First-principles data

A Zn-on-Al substitution in tetragonal IrCuAl₂ in P4/mmm (25% Zn substitution) was studied in r2SCAN, where its electronic DOS in a window of about ±0.4 eV centered on the Fermi energy equals 0.262 states/eV per atom. InGa2AlO6 in Cm was studied in r2SCAN, where its volume per atom equals 11.0 Å^3/atom. Within r2SCAN, rhombohedral CoNiSi₄ in R-3m is found to have an electronic DOS in a window of about ±0.4 eV centered on the Fermi energy of 0.172 states/eV per atom. A Ni-on-Li substitution (site 2 of 3) in tetragonal Li₆O₂ClBr in P4/mmm (sublattice concentration 1/18) was studied in r2SCAN, where its total spin magnetic moment of the cell equals 1 Bohr magnetons. Within r2SCAN, cubic GaAs is found to have a theoretical bandgap energy of 0.96 eV. As measured, GaAs (F-43m) has a band gap of 1.42 eV (296 K, photoluminescence peak). A neutral Ge monovacancy (site 8 of 9) in monoclinic ordered Ge₀.₅₆₂₅Si₀.₄₃₇₅ in Pm (32-atom supercell) was studied in PBE, where its theoretical energy gap between occupied and unoccupied states equals 0.000 eV. The (11-20) surface of Ga2AlP3 in P3m1 (5.8 Å film) was studied in PBEsol, where its theoretical bandgap energy equals 0.35 eV. Within LAK, the (100) surface of LiC in Immm (7.3 Å film) is found to have a VBM depth below vacuum of 6.29 eV. Within optB86b-vdW, a free-standing 2D crystal of monoclinic AsPTe₃ in C2/m (thickness 1 layer) is found to have a me* of 0.12 mₑ. Within PET-MAD-S 1.6 (machine-learned potential), Nb2VSn in Ama2 is found to have an E_form of -0.15 eV/atom. Within PET-MAD-S 1.6+D3(BJ) (machine-learned potential), β-GaS in P6₃/mmc is found to have a volume per atom of 21.4 Å^3/atom. In the lab, it shows a volume of 21.57 Å³/atom (diffraction). Sc2InN3 in Immm was studied in SevenNet-0 (machine-learned potential), where its volume per atom equals 12.0 Å^3/atom.